Simulation summary

compound & space group & theory & remark & result & measured \\
\hline
FePb₂ & P4₂/mnm & HLE17 & not the ground state & calculated band gap 0.00 eV & - \\
ordered Ba₀.₅Ca₀.₅CdAg & P3̄m1 & PET-OMAD-S (machine-learned potential) & - & volume 27.0 Å³/atom & - \\
ordered In₀.₅Ga₀.₅Se & P1̄ & r2SCAN & - & transverse speed of sound in a polycrystal 1.473 km/s; elastic Debye temperature 160.4 K & - \\
TeO₃ (tellurium trioxide) & P6₃22 & PBEsol & - & volume 11.1 Å³/atom & TeO3 (R-3c): volume 11.35 Å³/atom (diffraction) \\
TiTaIr2 & Pm & WC & - & density of states within about 0.2 eV of the Fermi level 0.698 states/eV per atom; mean Fermi velocity 3.498 10⁵ m/s & - \\
Hf₂MnN & Cmcm & optB86b-vdW & - & density of states within about 0.2 eV of the Fermi level 0.591 states/eV per atom; spin polarisation near the Fermi level -1.45 %; largest spin moment on one atom 3.268 μB & - \\
GeSe & R-3m & rVV10 & doubtful: it relaxed to a cell whose proportions differ from the given one's by over 8% & volume 25.4 Å³/atom & GeSe (Pnma): volume 22.91 Å³/atom (diffraction) \\
BeZnSi₂SbP₃ & P1 & r2SCAN & doubtful & mean electron mass 0.36 m_e & - \\
La2YCd & P4/mmm & PBEsol & doubtful & density of states within about 0.2 eV of the Fermi level 1.365 states/eV per atom & - \\
MgIn₂Se₄ (magnesium indium selenide) & I4̄2m & GAM & - & energy of formation -0.55 eV/atom & - \\
LaCo₂Ga & R3̄m & MACE-MPA-0 (machine-learned potential) & doubtful: it relaxed to a cell whose proportions differ from the given one's by over 8% & volume 18.6 Å³/atom & - \\
Y2Sc2Ge2N & I4/mmm & PBEsol & - & elastic constant C33 192.4 GPa; elastic constant C44 47.64 GPa; Poisson's ratio (Hill average) 0.229; longitudinal speed of sound in a polycrystal 6.028 km/s; transverse speed of sound in a polycrystal 3.574 km/s; elastic Debye temperature 438.5 K & - \\